| Compound | Space group | Case | Method | Computed energy band gap [eV] | expt. |
|---|---|---|---|---|---|
| Mg$_2$CaSb$_2$ (10$\bar{1}$1) | P$\bar{3}$m1 | 7.1-Å-thick slab | DFT-PBE | 1.2 | - |
| Pb6SnGeI16 | - | sheet | DFT-HSE06 | 2.8 | - |
| zinc-blende HgSe | F-43m | (110) surface, 17.4 Å film | r2SCAN+rVV10 | 0.3 | bulk HgSe (F-43m): band gap = 0.0 eV (zero-gap material) |
| LiBSe2 | P3m1 | (11-20) surface, 7.0 Å film | DFT-PBE | 1.3 | - |
| Ti$_3$ZrN$_4$ (110) | P4/mmm | 4.3-Å-thick slab | DFT-PBEsol | 0.0 | - |
| Sn$_3$HfSe$_8$ | - | atomically thin sheet | HSEsol | 0.9 | - |
| GaInZnTe$_4$ | I$\bar{4}$ | - | PW91 | 0.9 | - |
| Sr2Ca2SiGe | Pmn21 | - | r2SCAN+rVV10 | 0.6 | - |
| In2AlGaO6 | R3, No. 146 | - | DFT-PBE | 1.9 | - |
| SrLaSi4 | P2/c | - | rSCAN | 0.0 | - |
| WTaS$_2$Se$_2$ | P$\bar{6}$m2 | - | PBE+D3(BJ) | 0.0 | - |
| ZnMgO$_2$ (010) | C2/m | 4.5-Å-thick slab | r2SCAN+D3(BJ) | 0.6 | ZnMgO2 (alloy, P63mc): band gap = 4.5 eV (film) |